Calculated properties

1. CaSrPBr, (110) slab, slab thickness of about 9 Å, indexed in the ordered cell, Ca atoms nearest the surface replaced with Cd: revPBE theoretical band gap 0.00 eV
2. GeBiGaSe4, sheet: optB88-vdW electron affinity 5.03 eV
3. SnTiS2Se2 (space group Pm, no. 6): PBE+rVV10L theoretical band gap 0.00 eV
4. Fe-Co-Pt compound Fe2CoPt (space group Cmcm, no. 63), (001) slab, 4.1 Å thin film: r2SCAN density of states within about 0.2 eV of the Fermi level 0.470 states/eV per atom, spin polarisation near the Fermi level -44.32 %, largest spin moment on one atom 3.275 μB
5. Bi2Te2S (space group R-3m, no. 166), 2D sheet, 3L: HSE06@PBE theoretical smallest direct gap 0.697 eV; vs measured: bulk Bi2Te2S (R-3m): band gap 0.22 eV (polycrystal, from the Seebeck coefficient against temperature)
6. Mg4SSe3 (space group P-6m2): PBEsol theoretical band gap 2.17 eV
7. B31 nickel monosilicide, (001) slab, 5.5 Å thin film: PBE density of states within about 0.2 eV of the Fermi level 0.647 states/eV per atom
8. V-Au compound VAu4 (space group I4/m, no. 87), (110) slab, 13.6 Å thin film: LDA net moment 0.43 μB/atom
9. HfWC (space group P3m1): PBE bulk modulus 237 GPa
10. CsRbY2Cd2N4 (space group P222): LAK theoretical band gap 0.63 eV
11. scandium aluminum nitride (ScAlN2) (space group P4/mmm, no. 123): SevenNet-0 (machine-learned potential) volume 10.1 Å³/atom
12. InGaAl2P3As (space group Pmm2): PBE volume 22.8 Å³/atom
13. rock-salt zirconium mononitride (space group Fm-3m, no. 225), substitutional S impurity at the N site, site fraction 1/16: LDA density of states within about 0.4 eV of the Fermi level 0.318 states/eV per atom
14. CuO (copper(II) oxide) (space group P4_2/mmc, no. 131): PBEsol energy of formation -0.62 eV/atom; vs measured: CuO (tenorite, C2/c): formation enthalpy -157.3 kJ/mol (298 K)
15. In-Al compound In2Al5 (space group C2/m, no. 12), (100) slab, 8.9 Å thin film: PBEsol (remark: doubtful) density of states within about 0.2 eV of the Fermi level 0.426 states/eV per atom
16. orthorhombic bismuth(III) selenide, (001) slab, 11.4 Å thin film: vdW-DF2 ionization energy 5.69 eV